At the PET-MAD-S 1.6+D3(BJ) (machine-learned potential) level, ordered Cd₀.₂₅Zn₀.₇₅S₀.₇₅Se₀.₂₅ (P3m1, No. 156) shows a volume per atom of 21.4 A^3/atom.

According to Stillinger-Weber (force field), CdHgSeTe (R3m) (at 3 GPa) has a volume per atom of 28.9 A^3/atom.

At the PBE level, Ba₂HfTaO₆ (P4/mmm, No. 123) shows a volume per atom of 14.4 A^3/atom.

According to PBEsol, indium(III) chloride (InCl₃) (P3̄m1, No. 164) (at a pressure of 12 GPa) has a volume per atom of 20.4 A^3/atom.

According to rigid-ion Morse (force field), ordered Mg₀.₂₅Zn₀.₇₅O (Cm, No. 8) (ε_[001] = +1%, uniaxial) has a volume per atom of 11.8 A^3/atom.

According to PBE+U, KYMnO4 (Pbcm) has a volume per atom of 13.3 A^3/atom.

At the rigid-ion Morse (force field) level, SnSiO4 (I41/a) shows a volume per atom of 10.1 A^3/atom.

At the rigid-ion Morse (force field) level, ordered Ba₀.₅Sr₀.₅TiO₃ (Amm2, No. 38) (remark: doubtful) shows a volume per atom of 12.4 A^3/atom.

Measurements on TaCo3 (Pm-3m) at ambient pressure find a volume of 12.36 Å³/atom (diffraction). At the MACE-MPA-0 (machine-learned potential) level, TaCo₃ (P6₃/mmc, No. 194) (at a pressure of 5 GPa) shows a volume per atom of 12.0 A^3/atom.

At the PBEsol level, ordered Ga₁.₅Al₀.₅NP (Cmm2, No. 35) shows a volume per atom of 15.2 A^3/atom.

In the lab, PbS (Fm-3m) at ambient pressure shows a volume of 26.15 Å³/atom (diffraction). At the PET-OMAD-S (machine-learned potential) level, galena (lead sulfide) (Fm3̄m, No. 225) (at a pressure of 6 GPa) shows a volume per atom of 23.5 A^3/atom.

According to PBE, Li5TaO5 (C2/m) has a volume per atom of 10.0 A^3/atom.

At the PET-MAD-S 1.6 (machine-learned potential) level, ordered Hf₀.₂₅Ti₀.₇₅Si (Pmmm, No. 47) (+1% biaxial strain parallel to (010)) shows a volume per atom of 15.3 A^3/atom.

According to PET-OMAD-S (machine-learned potential), LiAg3Cl2Br2 (P4mm) has a volume per atom of 21.2 A^3/atom.

At the LDA level, ordered Sn₀.₃Si₀.₇ (R3m, No. 160) shows a volume per atom of 23.2 A^3/atom.

At the PBEsol level, HfSiC2 (P63mc) (-0.8% biaxial strain in the (0001) plane) shows a volume per atom of 12.9 A^3/atom.

In the lab, NiFe (P4/mmm) shows a volume of 11.49 Å³/atom (diffraction). According to MEAM (force field), NiFe (R3̄m, No. 166) has a volume per atom of 11.5 A^3/atom.

According to AM05, titanium aluminide (TiAl) (P6̄m2, No. 187) has a volume per atom of 16.3 A^3/atom.

According to PET-MAD-S 1.6 (machine-learned potential), Pb₃Si (R3m, No. 160) has a volume per atom of 35.7 A^3/atom.

According to vdW-DF2, MnCoPtNi (Pmmm, No. 47) has a volume per atom of 14.0 A^3/atom.

In the lab, HfN (Fm-3m) shows a volume of 11.53 Å³/atom (diffraction). At the SCAN level, rock-salt HfN (Fm-3m) shows a volume per atom of 11.4 A^3/atom.

According to PBEsol, ordered BaZr₀.₅Ti₀.₅O₃ (P4/mmm, No. 123) (ε_[110] = +0.8%, uniaxial) has a volume per atom of 13.7 A^3/atom.

According to LDA, La₃ScGe₃ (P6̄m2, No. 187) (at a pressure of 3 GPa) has a volume per atom of 25.7 A^3/atom.

At the GFN1-xTB (tight binding) level, ordered InP₀.₈As₀.₂ (I4̄m2, No. 119) shows a volume per atom of 26.9 A^3/atom.